Relaxed structures from a DFT study of Zn on Ti's site in BaTiO3 (P4mm)

They can include metastable forms and reference structures, such as a clean host or a free molecule. Learned potentials proposed many of the starting structures, and made any amorphous part.

A periodic cell (Ba12O36Ti11Zn), relaxed in r2SCAN with forces of up to 0.26 eV/Å left:
60
Lattice="-3.972 -7.944 -4.1134 3.972 -7.944 4.1134 -7.944 3.972 4.1134" pbc="T T T"
Ti -5.901 -5.967 -2.129
O -1.975 -11.955 -2.023
O -5.969 -7.946 -1.983
O -7.997 -5.96 -1.975
O -4.016 -6.026 -2.012
O -3.951 -10.009 -1.899
Ti -2.052 -10.149 -1.783
Ba -7.873 -3.927 -0.075
Ba -7.946 -7.935 -0.003
Ba -4.014 -7.939 0.015
Ba -3.941 -3.984 -0.013
Ba -0.048 -3.97 -0.019
O -2.011 -13.886 0.13
O -5.98 -9.921 0.063
O -1.955 -9.891 0.061
O -1.971 -6.022 0.113
O -5.973 -5.937 0.112
O -5.929 -1.955 0.065
O -1.967 -1.97 0.162
O -9.902 -5.576 0.421
O -9.91 -4.424 1.44
Ti -2.009 -5.957 1.945
Ti -6.001 -5.956 1.974
Ti -6.011 -1.982 1.998
Ti -2.025 -1.978 2.046
Zn -9.922 -1.86 1.969
O -1.945 -11.892 2.094
O 1.999 -11.792 2.117
Ti -5.998 -9.926 2.072
O -3.91 -9.931 2.055
Ti -1.98 -9.898 2.1
O 0.009 -9.897 2.098
O -1.97 -7.963 2.118
O -5.924 -7.933 2.058
O 1.969 -7.908 2.094
O -3.946 -5.979 2.104
O 0.016 -5.956 2.102
O -5.934 -3.958 2.092
O -1.988 -4.005 2.104
O -7.888 -2.037 2.07
O -3.968 -1.984 2.108
O -7.887 -6.024 2.204
O -5.976 0.028 2.183
O -5.951 -9.916 3.975
Ba -4.008 -7.952 4.095
Ba 0.024 -7.948 4.121
Ba 3.895 -7.902 4.062
Ba -7.939 -3.968 4.084
Ba -3.976 -3.956 4.066
Ba -7.893 -7.999 4.156
O -1.991 -5.995 4.189
O -5.93 -5.932 4.231
Ba -0.042 -4.004 4.161
O -5.977 -1.993 4.196
Ti -1.99 -5.936 5.99
Ti -5.951 -5.976 6.082
Ti -5.99 -2.051 6.054
O -1.984 -3.993 6.16
O -3.997 -1.98 6.182
O -3.938 -5.923 6.257

A periodic cell (Ba26O78Ti25Zn), relaxed in r2SCAN:
130
Lattice="11.9159 3.972 0 0 11.9159 -4.1134 3.972 0 12.3402" pbc="T T T"
Ti 1.97 10.052 -2.16
Ti 5.94 9.945 -2.142
Ti 9.915 9.94 -2.133
O 1.988 11.902 -2.093
Ti 9.913 13.914 -2.143
O 1.989 7.937 -1.995
O 5.946 7.943 -1.994
O 3.975 9.935 -1.997
O 7.953 9.922 -1.998
O 5.974 11.906 -1.996
O 9.951 11.908 -1.993
O 7.981 13.895 -1.998
O 11.928 13.908 -1.997
O 11.935 9.897 -1.946
O 1.989 2.64 -0.491
Ba 7.945 3.973 -0.017
Ba 11.891 3.996 -0.006
Ba 7.941 7.947 -0.019
Ba 3.987 7.973 0.012
Ba 3.966 11.942 -0.018
Ba 7.942 11.931 -0.024
Ba 11.896 11.949 0.009
O 5.976 1.983 0.105
Ba 4.08 4.026 0.064
O 1.985 5.993 0.094
O 5.983 5.987 0.132
O 9.907 5.959 0.1
Ba 11.81 7.993 0.058
O 5.961 9.942 0.116
O 1.986 9.964 0.101
O 9.903 9.958 0.131
O 9.936 13.921 0.125
Ti 5.923 1.997 1.968
Ti 1.988 5.933 1.969
Ti 5.991 5.983 1.981
Ti 9.96 5.96 1.962
Ti 1.97 9.925 1.952
Ti 5.954 9.941 1.959
Ti 9.915 9.946 1.978
Ti 9.921 13.919 1.972
O 4.048 1.996 2.073
O 5.984 3.991 2.124
O 9.921 3.973 2.114
O 1.983 4.088 2.126
O 3.985 5.998 2.118
O 7.927 5.978 2.136
O 11.836 5.977 2.076
O 1.983 7.994 2.113
O 5.966 7.971 2.128
O 9.903 7.973 2.122
O 3.978 9.945 2.103
O 7.936 9.95 2.123
O 11.899 9.969 2.113
O 5.956 11.924 2.111
O 9.921 11.937 2.121
O 11.914 13.926 2.103
Zn 1.981 2.045 2.273
Ba 3.966 3.98 4.095
Ba 7.947 3.973 4.089
Ba 11.911 3.997 4.095
Ba 3.959 7.948 4.091
Ba 7.951 7.947 4.098
Ba 11.909 7.96 4.102
Ba 3.933 11.873 4.063
Ba 7.975 11.889 4.061
Ba 11.921 11.927 4.091
O 5.956 1.992 4.227
O 5.953 5.968 4.245
O 9.923 5.967 4.249
O 9.93 9.934 4.242
O 9.955 13.903 4.219
O 13.902 13.902 4.244
O 1.976 2 4.311
O 5.956 9.927 4.262
O 13.903 9.95 4.25
Ti 5.95 1.985 6.08
Ti 5.955 5.923 6.076
Ti 9.927 5.969 6.091
Ti 13.894 5.964 6.142
Ti 5.949 9.85 6.103
Ti 9.925 9.938 6.091
Ti 13.897 9.936 6.092
Ti 9.915 13.898 6.069
Ti 13.889 13.902 6.088
O 3.973 1.996 6.243
O 7.946 2 6.223
O 5.955 3.983 6.22
O 9.918 3.986 6.243
O 13.896 3.982 6.249
O 3.983 5.96 6.247
O 7.929 5.965 6.247
O 11.897 5.971 6.249
O 9.921 7.951 6.244
O 3.981 9.933 6.242
O 7.942 9.934 6.24
O 11.92 9.929 6.237
O 9.947 11.906 6.232
O 13.909 11.917 6.248
O 11.928 13.894 6.228
O 5.957 7.933 6.266
O 13.908 7.959 6.263
O 5.96 11.89 6.276
O 5.961 2 8.244
Ba 3.954 3.985 8.227
Ba 7.956 3.981 8.22
Ba 11.906 3.97 8.217
Ba 3.965 7.943 8.225
Ba 7.942 7.941 8.226
Ba 11.904 7.954 8.222
Ba 7.963 11.941 8.22
Ba 11.917 11.925 8.214
O 13.872 5.959 8.332
O 5.959 9.92 8.332
O 13.922 13.917 8.348
O 9.909 5.962 8.363
O 9.916 9.944 8.351
O 13.911 9.935 8.367
O 5.958 5.846 8.479
Ti 5.947 1.782 10.056
O 3.954 1.91 10.235
O 7.967 1.909 10.239
Ti 9.932 5.965 10.204
Ti 13.904 5.952 10.187
O 9.923 3.966 10.344
O 13.886 3.968 10.345
O 11.902 5.955 10.333
Ti 5.953 6.128 10.319
O 13.906 7.933 10.344
O 7.928 5.927 10.394
O 5.963 3.675 10.727

A periodic cell (Ba12O36Ti11Zn), relaxed in HSE06 with forces of up to 0.15 eV/Å left:
60
Lattice="-3.972 -7.944 -4.1134 3.972 -7.944 4.1134 -7.944 3.972 4.1134" pbc="T T T"
Ti -5.92 -5.97 -2.192
O -3.939 -9.957 -2.032
O -5.968 -7.964 -2.007
O -7.96 -5.959 -1.964
O -4.058 -5.978 -2.036
Zn -1.992 -5.929 -1.854
Ba -3.958 -7.94 -0.064
Ba -3.981 -3.961 -0.063
Ba -0.116 -11.873 0.02
O -5.931 -9.923 0.027
Ba -0.044 -7.939 -0.003
Ba -7.923 -3.976 -0.032
Ba -0.017 -3.95 -0.017
O -1.997 -13.913 0.12
O -1.988 -9.917 0.132
O -9.908 -5.99 0.101
O -5.941 -1.987 0.125
O -1.978 -1.969 0.13
O -2.016 -5.969 0.186
O -5.948 -6.074 0.258
Ti -5.975 -10.137 1.816
Ti -2.048 -9.917 1.946
Ti -9.964 -5.912 1.918
Ti -2.046 -1.977 1.947
Ti -6.018 -1.925 1.942
O -3.946 -10.006 2.019
Ti -1.987 -5.946 1.981
O -9.907 -4.054 2.024
O -1.989 -11.933 2.142
O 2.001 -11.803 2.123
O 0.007 -9.918 2.091
O -2.008 -7.962 2.135
O 1.974 -7.92 2.105
O -7.894 -6.006 2.144
O -0.028 -5.977 2.091
Ti -5.974 -5.792 2.057
O -5.946 -3.987 2.091
O -2.001 -3.996 2.118
O 2.005 -4.03 2.092
O -7.854 -1.989 2.058
O -3.941 -2.009 2.108
O -5.926 -0.005 2.109
O -5.934 -11.931 2.172
O -3.992 -6.005 2.174
O -5.954 -8.273 2.514
O -5.965 -9.274 3.601
Ba 0.02 -7.949 4.048
Ba 0.048 -4.009 4.012
Ba 3.934 -7.951 4.081
Ba -3.895 -7.887 4.148
Ba -3.996 -4.003 4.069
Ba -3.98 0.01 4.088
O -5.96 -5.929 4.209
O -5.985 -2.003 4.191
O -1.949 -5.94 4.269
Ti -5.943 -2.01 6.004
Ti -5.993 -6.001 6.055
Ti -1.953 -5.999 6.087
O -3.973 -2.077 6.088
O -3.922 -5.935 6.22

A periodic cell (Ba12O36Ti11Zn), relaxed in DD-RSH-CAM with forces of up to 0.12 eV/Å left:
60
Lattice="-3.972 -7.944 -4.1134 3.972 -7.944 4.1134 -7.944 3.972 4.1134" pbc="T T T"
Ti -5.927 -5.968 -2.193
O -3.927 -9.96 -2.032
O -5.969 -7.963 -2.008
O -7.962 -5.962 -1.969
O -4.079 -5.977 -2.029
Zn -1.995 -5.922 -1.842
Ba -3.965 -7.936 -0.068
Ba -3.981 -3.955 -0.07
Ba -0.11 -11.874 0.02
O -5.93 -9.932 0.028
Ba -0.046 -7.931 -0.002
Ba -7.923 -3.979 -0.033
O -1.998 -13.918 0.129
O -1.983 -9.921 0.141
O -9.905 -5.991 0.11
O -5.942 -1.988 0.136
O -1.979 -1.967 0.143
O -2.021 -5.967 0.199
O -5.951 -6.064 0.281
Ti -5.976 -10.145 1.814
Ti -2.051 -9.915 1.941
Ti -9.964 -5.915 1.921
Ti -6.015 -1.921 1.946
O -3.942 -10.015 2.011
Ti -1.987 -5.942 1.987
O -9.909 -4.069 2.035
Ti -2.051 -1.971 1.954
O -1.992 -11.933 2.134
O 1.999 -11.781 2.123
O 0.014 -9.915 2.087
O -2.011 -7.965 2.125
O 1.976 -7.915 2.101
O -7.884 -6 2.149
O -0.03 -5.979 2.089
Ti -5.974 -5.771 2.062
O -5.942 -3.977 2.097
O -1.999 -3.999 2.116
O 2.01 -4.041 2.09
O -7.838 -1.984 2.065
O -3.933 -2.003 2.105
O -5.924 -0.003 2.107
O -5.936 -11.935 2.159
O -3.995 -5.996 2.179
O -5.954 -8.297 2.508
O -5.964 -9.291 3.58
Ba 0.013 -7.951 4.038
Ba 0.047 -4.013 4.002
Ba 3.926 -7.966 4.082
Ba -3.897 -7.891 4.146
Ba -3.99 -3.999 4.069
Ba -7.963 0.025 4.092
Ba -3.979 0.013 4.085
O -5.957 -5.925 4.206
O -5.98 -2.001 4.195
O -1.952 -5.949 4.276
Ti -5.995 -5.989 6.046
Ti -5.94 -2.008 5.996
Ti -1.955 -5.999 6.084
O -3.973 -2.089 6.08
O -3.92 -5.937 6.215

A periodic cell (Ba12O36Ti11Zn), relaxed in r2SCAN with forces of up to 0.18 eV/Å left:
60
Lattice="-3.972 -7.944 -4.1134 3.972 -7.944 4.1134 -7.944 3.972 4.1134" pbc="T T T"
Ti -5.921 -5.963 -2.166
O -3.948 -9.955 -2.037
O -5.969 -7.966 -2.016
O -7.95 -5.962 -1.976
O -4.04 -5.978 -2.045
O -1.973 -3.884 -2.002
Zn -1.99 -5.928 -1.86
Ba -0.118 -11.868 0.041
O -5.936 -9.925 -0.005
Ba -3.956 -7.934 -0.046
Ba -0.041 -7.938 -0.002
Ba -7.925 -3.974 -0.01
Ba -3.982 -3.977 -0.045
Ba -0.014 -3.96 -0.014
O -1.994 -13.915 0.1
O -1.992 -9.911 0.106
O -9.91 -5.986 0.08
O -5.943 -1.995 0.101
O -1.975 -1.968 0.088
O -5.953 -6.068 0.224
O -2.008 -5.972 0.185
Ti -5.972 -10.129 1.813
Ti -9.964 -5.914 1.945
O -3.957 -10.001 2.015
Ti -2.04 -9.908 1.973
Ti -1.984 -5.941 2.013
O -9.912 -4.034 2.019
O -7.874 -1.995 2.049
Ti -2.038 -1.971 1.954
Ti -6.016 -1.94 1.966
O -1.994 -11.937 2.14
O 0 -9.922 2.09
O -2.008 -7.967 2.137
O 1.978 -7.928 2.099
O -7.905 -6.008 2.132
O -0.015 -5.979 2.092
Ti -5.974 -5.818 2.073
O -5.948 -3.988 2.092
O -1.999 -3.993 2.112
O 2.002 -4.022 2.087
O -3.949 -2.013 2.091
O -5.921 -0.01 2.11
O -5.933 -11.938 2.167
O -3.995 -6.011 2.159
O -5.952 -8.237 2.478
O -5.965 -9.262 3.595
Ba 0.046 -4.008 4.038
Ba 0.014 -7.948 4.071
Ba 3.95 -7.939 4.098
Ba -4.001 -4.007 4.082
Ba -3.981 0.006 4.104
Ba -3.884 -7.885 4.172
O -5.964 -5.937 4.19
O -1.948 -5.936 4.249
O -5.981 -2.002 4.167
Ti -5.95 -2.006 6.031
Ti -5.989 -6.001 6.086
Ti -1.955 -5.999 6.117
O -3.97 -2.07 6.091
O -3.928 -5.938 6.217
